First-principles data

## Ta2PAsO10 [Pm], at 10 GPa
PBE results
unit-cell parameter a: 3.867 angstrom
lattice parameter b: 3.590 angstrom
unit-cell edge length c: 11.97 angstrom
calculated density: 6.274 g/cm3
mean nearest-neighbour distance: 1.748 angstrom
avg. NN distance at the P site (6 neighbors): 1.824 angstrom

## trigonal Mg3H4Se5 [P-3m1, #164]
PBE+D3(BJ) results
unit-cell parameter a: 4.063 angstrom
unit-cell edge length c: 15.08 angstrom
calculated density: 3.633 g/cm3
mean nearest-neighbour distance: 1.891 angstrom
shortest bond length from Mg to its first coordination sphere: 2.664 angstrom
longest Mg–neighbour distance in the first coordination sphere: 2.819 angstrom

## orthorhombic PdPtSn8 [C222, #21], uniaxial strain ∥ [100]: -1.5%
r²SCAN results
unit-cell parameter a: 6.376 angstrom
lattice parameter b: 11.69 angstrom
unit-cell edge length c: 6.438 angstrom
calculated density: 8.657 g/cm3
mean nearest-neighbour distance: 2.789 angstrom
shortest bond length from Pd to its first coordination sphere: 2.786 angstrom

## GaTe, 2D slab
PBE results
unit-cell parameter a: 4.127 angstrom
mean nearest-neighbour distance: 2.589 angstrom
vertical distance between the top and bottom atoms: 5.026 angstrom

## monoclinic InGa5P3As3 [Cm, #8]
PBEsol results
unit-cell parameter a: 14.73 angstrom
lattice parameter b: 3.965 angstrom
unit-cell edge length c: 9.484 angstrom
calculated density: 4.870 g/cm3
mean nearest-neighbour distance: 2.401 angstrom
conventional unit-cell parameter β: 106.0 deg

## orthorhombic Ba2SiO4 [Pnma]
PBEsol results
unit-cell parameter a: 7.458 angstrom
lattice parameter b: 5.751 angstrom
unit-cell edge length c: 10.20 angstrom
calculated density: 5.570 g/cm3
mean nearest-neighbour distance: 1.924 angstrom
shortest bond length from O to its first coordination sphere: 1.637 angstrom
experiment: a = 7.507, b = 5.811, c = 10.22 Å (powder XRD, on the paper's own axes), density = 5.4 g/cm³

## Pt2SSe3 [Cm]
PBE+D3(BJ) results
unit-cell parameter a: 11.53 angstrom
lattice parameter b: 3.723 angstrom
unit-cell edge length c: 6.448 angstrom
calculated density: 9.533 g/cm3
mean nearest-neighbour distance: 2.469 angstrom
conventional unit-cell parameter β: 123.9 deg

## monoclinic Ga3AlPAs3 [Cm, #8]
PBE results
unit-cell parameter a: 13.33 angstrom
lattice parameter b: 4.021 angstrom
unit-cell edge length c: 6.963 angstrom
calculated density: 4.445 g/cm3
mean nearest-neighbour distance: 2.437 angstrom
conventional unit-cell parameter β: 100.0 deg

## cubic K2SeBr6 [Fm-3m, #225], uniaxial strain ∥ [111]: -1%
r²SCAN results
unit-cell parameter a: 10.47 angstrom
calculated density: 3.681 g/cm3
mean nearest-neighbour distance: 2.823 angstrom
shortest bond length from Br to its first coordination sphere: 2.577 angstrom
longest Br–neighbour distance in the first coordination sphere: 2.577 angstrom
average strain perpendicular to the loading direction: 0.230 %
experiment: unstrained K2SeBr6 (K2PtCl6 type (J1_1), Fm-3m): a = 10.38 Å

## monoclinic HfTiV2O8 [Pm, #6], +1.6% equibiaxial strain in (010)
PBEsol results
unit-cell parameter a: 6.117 angstrom
lattice parameter b: 3.736 angstrom
unit-cell edge length c: 9.063 angstrom
calculated density: 3.658 g/cm3
mean nearest-neighbour distance: 1.831 angstrom
shortest bond length from O to its first coordination sphere: 1.715 angstrom

## trigonal Ti8Mo4CN3 [P-3m1, #164]
r²SCAN results
unit-cell parameter a: 2.920 angstrom
unit-cell edge length c: 28.50 angstrom
calculated density: 6.475 g/cm3
mean nearest-neighbour distance: 2.279 angstrom
shortest bond length from Mo to its first coordination sphere: 2.882 angstrom
longest Mo–neighbour distance in the first coordination sphere: 2.920 angstrom

## monoclinic ordered NiGe0.5Si0.5 [P21/m, #11], under 2 GPa
PBE results
unit-cell parameter a: 5.273 angstrom
lattice parameter b: 3.391 angstrom
unit-cell edge length c: 5.733 angstrom
calculated density: 7.066 g/cm3
mean nearest-neighbour distance: 2.309 angstrom
shortest bond length from Ni to its first coordination sphere: 2.280 angstrom

## tetragonal HoCoNi8Pb2 [I41/amd, #141]
PBE results
unit-cell parameter a: 10.12 angstrom
unit-cell edge length c: 6.796 angstrom

## Ta3Nb2C5 [C2/m], +1% biaxial strain in the (001) plane
PBEsol results
unit-cell parameter a: 10.54 angstrom
lattice parameter b: 3.173 angstrom
unit-cell edge length c: 7.675 angstrom
calculated density: 11.75 g/cm3
mean nearest-neighbour distance: 2.215 angstrom
shortest bond length from Ta to its first coordination sphere: 2.206 angstrom

## CaSrHf2O6 [P4/mmm]
PBEsol results
unit-cell parameter a: 4.077 angstrom
unit-cell edge length c: 8.152 angstrom
calculated density: 7.117 g/cm3
mean nearest-neighbour distance: 2.202 angstrom
shortest bond length from Hf to its first coordination sphere: 2.022 angstrom
longest Hf–neighbour distance in the first coordination sphere: 2.054 angstrom

## orthorhombic AgCuCd [Imma, #74], uniaxial strain ∥ [001]: +1.5%
PBEsol results
unit-cell parameter a: 4.936 angstrom
lattice parameter b: 5.480 angstrom
unit-cell edge length c: 7.300 angstrom
calculated density: 9.545 g/cm3
mean nearest-neighbour distance: 2.673 angstrom
shortest bond length from Ag to its first coordination sphere: 2.594 angstrom